First-principles data

r2SCAN gives orthorhombic Al2 Li1 O5 S2 Y2 [Immm] (remark: the magnetic order is undecided) a net magnetic moment μ of 0.1 μB per atom.
r2SCAN gives the (20-1) surface of HfZr4N [C2/c] a surface energy of 2.0 J/m2.
HSE06 gives monoclinic Te3 Tl2 [Cc] a theoretical direct band gap of 1.23 eV. In the lab, Te3 Tl2 (C2/c) shows a band gap of 0.68 eV.
r2SCAN+rVV10 gives orthorhombic Pd1 Sn4 [Ccce] a cell volume per atom of 24 Å³ per atom. As measured, Pd1 Sn4 (Ccce) has a volume of 23.55 Å³/atom (diffraction).